Simulation summary

LiScGaZr2N5 in P3m1 / r2SCAN meta-GGA / volume per atom: 11.8 Å3/atom
Ni3NbO6 in C2 / r2SCAN+U / volume per atom: 11.2 Å3/atom
Na2BaSiO4 in I-42m, No. 121 / r2SCAN meta-GGA / volume per atom: 14.1 Å3/atom
Ti2SnS6 in P-31m / rev-vdW-DF2 / volume per atom: 20.4 Å3/atom
Hf3Se4 in Pnnm, No. 58 / r2SCAN+rVV10 / volume per atom: 21.7 Å3/atom
La2TiWS6 in P-1, No. 2 / r2SCAN+rVV10 / volume per atom: 20.9 Å3/atom
Zn2SnTe4 in Pmn21, No. 31 / r2SCAN+rVV10 / volume per atom: 31.8 Å3/atom
SrMg2Ge in P4/nmm, No. 129 / r2SCAN meta-GGA / volume per atom: 25.3 Å3/atom
Au4MoO4 in Pca21 / r2SCAN meta-GGA / volume per atom: 14.8 Å3/atom
Ag2HfGeO5 in Pnma, No. 62 / r2SCAN meta-GGA / volume per atom: 13.2 Å3/atom
OsSe6 in C2 / r2SCAN+rVV10 / volume per atom: 22.7 Å3/atom
La2Ge2VN5 in P-1, No. 2 / r2SCAN meta-GGA / volume per atom: 15.9 Å3/atom
BaFeTe3 in P21/c, No. 14 / r2SCAN meta-GGA / volume per atom: 33.2 Å3/atom
Cu3Co4O7 in P3m1, No. 156 / r2SCAN+U / volume per atom: 10.1 Å3/atom
lithium bismuthate (LiBiO3) in R-3, No. 148 / r2SCAN meta-GGA / volume per atom: 12.4 Å3/atom
Cm4CN in P4122 / r2SCAN+rVV10 / volume per atom: 22.6 Å3/atom
BaTeO2(SO4) in P21, No. 4 / r2SCAN meta-GGA / volume per atom: 15.9 Å3/atom
Bi4PoTe4Se in P2/m, No. 10 / rev-vdW-DF2 / volume per atom: 34.2 Å3/atom
Ti2MnIr in P4/mmm, No. 123 / r2SCAN meta-GGA / volume per atom: 13.8 Å3/atom
MoAgAsS in P3m1 / r2SCAN+rVV10 / volume per atom: 18.6 Å3/atom
SrSn2As2 in R-3m / r2SCAN+rVV10 / volume per atom: 27.5 Å3/atom [measured: volume 27.27 Å³/atom (diffraction)]
WCuSi in Cmcm, No. 63 / r2SCAN meta-GGA / volume per atom: 12.6 Å3/atom
FeRh2 in I4/mmm, No. 139 / r2SCAN meta-GGA / volume per atom: 13.3 Å3/atom
Co3Ni2Rh6Be2Al3 in P4/mmm / DFT (PBEsol) / volume per atom: 11.7 Å3/atom
disilicon tritelluride (Si2Te3) in C2/c, No. 15 / r2SCAN meta-GGA / volume per atom: 35.5 Å3/atom
Gd2Zn2O5 in R-3m, No. 166 / r2SCAN meta-GGA / volume per atom: 16.2 Å3/atom
CoGa4Al in I4/mcm, No. 140 / r2SCAN meta-GGA / volume per atom: 15.3 Å3/atom
Ta7Bi in P4/nmm, no spin / r2SCAN meta-GGA / volume per atom: 19.8 Å3/atom
TiGeMoO6 in P-421m, No. 113 / r2SCAN+U / volume per atom: 10.4 Å3/atom
LiSm2YTe5 in Cmc21, No. 36 / r2SCAN+rVV10 / volume per atom: 31.1 Å3/atom
Rh2SbTe6 in R-3, No. 148 / r2SCAN+rVV10 / volume per atom: 26.2 Å3/atom
dysprosium vanadate (DyVO4) in P4/nbm, No. 125 / r2SCAN meta-GGA / volume per atom: 11.6 Å3/atom [measured: DyVO4 (I41/amd): volume 13.42 Å³/atom (diffraction)]